{"formula": "Ir4Ni", "sg": "R-3m", "case": "(0001) in-plane biaxial strain of -1%", "xc": "r2SCAN+rVV10", "electronic density of states near the Fermi level (within about 0.2 eV) [states/eV per atom]": 1.076, "elastic strain energy [meV atom⁻¹]": 6.902, "average in-plane stress (tensile positive) [GPa]": -8.374}
{"formula": "Na2Al2STeSe2", "sg": "C2", "xc": "GGA-PBEsol", "static relative permittivity": 9.0}
{"formula": "K2PbCl6", "sg": "P-3m1", "xc": "PET-OMat-S (machine-learned potential)", "c11 [GPa]": 17.54, "c12 [GPa]": 9.44, "c13 [GPa]": -0.19, "c33 [GPa]": 3.56, "c44 [GPa]": -5.53}
{"formula": "CdIn4P4Se", "sg": "R3m", "xc": "GGA-PBEsol", "hole conductivity effective mass (directional harmonic mean) [mₑ]": 0.117}
{"formula": "InGaAsSb", "sg": "P4mm", "case": "(001) in-plane biaxial strain of +0.75%", "xc": "r²SCAN", "product of resistivity and electron mean free path in the ab plane [10⁻¹⁶ Ω m²]": 12.14, "c-axis resistivity–mean free path product [10⁻¹⁶ Ω m²]": 65.48, "elastic strain energy [meV atom⁻¹]": 0.887, "average in-plane stress (tensile positive) [GPa]": 0.759}
{"formula": "W2OF8", "sg": "C2/m", "case": "(001) in-plane biaxial strain of +2.4%", "xc": "r2SCAN+rVV10", "lowest zone-center optical phonon frequency (negative if imaginary) [cm^-1]": 23.72}
{"formula": "ScAlIn", "sg": "F-43m", "xc": "HSE", "electronic density of states near the Fermi level (within about 0.2 eV) [states/eV per atom]": 0.558, "avg. Fermi velocity v_F [10⁵ m/s]": 5.326, "polycrystalline shear modulus in the Voigt-Reuss-Hill approximation [GPa]": 37.81, "Young's modulus (Voigt–Reuss–Hill average) [GPa]": 94.94, "c11 [GPa]": 111.4, "c12 [GPa]": 41.39}
{"formula": "Ni2B", "sg": "I4/mcm", "case": "+2.4% strain applied along the [001] axis", "xc": "HISS", "V/N [A^3/atom]": 8.5, "observed": "unstrained Ni2B (I4/mcm): volume 8.82 Å³/atom (diffraction)"}
{"formula": "CsNaCdO2", "sg": "C2/m", "xc": "MACE-MPA-0 (machine-learned potential)", "V/N [A^3/atom]": 20.1}
{"formula": "InAl4Sb5", "sg": "Imm2", "xc": "HSE", "theoretical direct gap E_g,dir [eV]": 1.745}
{"formula": "Hf2VIrO8", "sg": "Cmm2", "case": "fixed Hf2NbIrO8 cell", "xc": "GGA-PBEsol", "theoretical direct gap E_g,dir [eV]": 0.235}
{"formula": "ilmenite-type LiNbO3", "xc": "r²SCAN", "V/N [A^3/atom]": 11.1, "observed": "volume 11.26 Å³/atom (diffraction)"}
{"formula": "Sr2Al2Si2P5N", "sg": "P1", "xc": "vdW-DF3-opt1", "conduction-band effective mass [mₑ]": 0.53}
{"formula": "InAl3P3Sb", "sg": "P3m1", "case": "fixed GaAl3P3Sb cell", "xc": "MACE-MPA-0 (machine-learned potential)", "remark": "without LO-TO splitting", "highest Γ-point phonon frequency [cm^-1]": 469}
{"formula": "Ca3SeC3", "sg": "P-6m2", "case": "(0001) in-plane biaxial strain of +2%", "xc": "HSE", "(0001) out-of-plane strain [%]": -0.539}
{"formula": "Ir6Zn3ZrAl2", "sg": "Immm", "case": "(100) in-plane biaxial strain of +1.5%", "xc": "BLYP", "electronic density of states near the Fermi level (within about 0.4 eV) [states/eV per atom]": 0.248}
{"formula": "BaCoIrO6", "sg": "P312", "xc": "PBEsol+DMFT", "largest screened d-shell local moment in the paramagnetic phase [μ_B]": 0.021, "largest unscreened (instantaneous) d-shell local moment [μ_B]": 1.284}
{"formula": "Sn2GeSi5", "sg": "P3m1", "xc": "WC", "remark": "doubtful: it includes the strain energy of another functional's geometry", "formation energy [eV/atom]": 0.14}
{"formula": "Ag3CuCl4", "sg": "I-42m", "case": "(100) in-plane biaxial strain of +2.4%", "xc": "HSE", "lowest zone-center optical phonon frequency (negative if imaginary) [cm^-1]": 27.21}
{"formula": "NiCu2Sn2", "sg": "P-6m2", "xc": "r²SCAN", "lattice parameter along the a axis [angstrom]": 4.289, "cell length c [angstrom]": 5.091, "theoretical density [g/cc]": 8.667, "nearest-neighbor distance averaged over all atoms [angstrom]": 2.507}
{"formula": "Cu3Te2", "sg": "P-3m1", "xc": "HSE", "V/N [A^3/atom]": 19.9}
{"formula": "TiVMo2N2", "sg": "Imm2", "xc": "PET-OMAD-S (machine-learned potential)", "lowest zone-center optical phonon frequency (negative if imaginary) [cm^-1]": 181.3}
{"formula": "Pd2AgZn", "sg": "Fm-3m", "case": "at 4 GPa", "xc": "HISS", "lowest zone-center optical phonon frequency (negative if imaginary) [cm^-1]": 153.0}
{"formula": "CaMgVI6", "sg": "P312", "case": "+2% (0001) biaxial strain, out-of-plane dimension fixed", "xc": "rVV10", "remark": "without LO-TO splitting", "highest Γ-point phonon frequency [cm^-1]": 207}